Simulation summary

r2SCAN run on hexagonal CaRh6SiSb3 (P-6m2) finished: average volume per atom = 17.1 Å3/atom
r2SCAN run on LiCeO2 (P21/c) (remark: the magnetic order is undecided) finished: net magnetic moment μ = 0.25 μ_B/atom
r2SCAN run on (151)-oriented C49-TiSi2 surface finished: surface energy γ = 1.75 J m-2
r²SCAN+rVV10 run on scheelite-type NaReO4, neutral oxygen vacancy defect (v_O) finished: change in net magnetic moment per vacancy = 0.00 μ_B
evGW0 from r²SCAN run on baddeleyite-type HfO2 finished: smallest direct gap from eigenvalue self-consistent GW0 = 6.53 eV [measured: smallest direct gap = 5.61 eV (monoclinic, powder, 300 K, diffuse reflectance)]
r²SCANh run on Y2TlTe (Cmcm) finished: E_f = -1.09 eV/atom
r²SCAN+rVV10 run on fergusonite TbNbO4 finished: E_f = -3.54 eV/atom
r²SCAN+rVV10 run on Tl (P63/mmc), (10-12) surface finished: work function Φ = 3.67 eV [measured: Tl (P63/mmc): work function = 3.84 eV (compiled value for the polycrystalline element)]
PBEsol run on orthorhombic Ti2NbSi (Cmcm) finished: shear modulus μ = 72 GPa, Young's modulus of elasticity = 189 GPa
r²SCAN+rVV10 run on (110)-oriented tetragonal Ag2BeSnS4 surface (I-42m) (remark: may be polar) finished: surface energy γ = 0.63 J m-2
BEEF-vdW, on RPBE's structures run on (010)-oriented orthorhombic Mn5Ge surface (Cmmm) (remark: relaxed again to a volume 9% smaller than its try's) finished: E_ads(H) from BEEF-vdW = -0.09 eV, E_ads of CH3 (BEEF-vdW) = 0.41 eV, ΔΔE_ads(H − CH3) from DFT with BEEF-vdW = -0.49 eV
r2SCAN run on CaPd5Ge2 (I4/mmm), (110) surface finished: work function Φ = 4.23 eV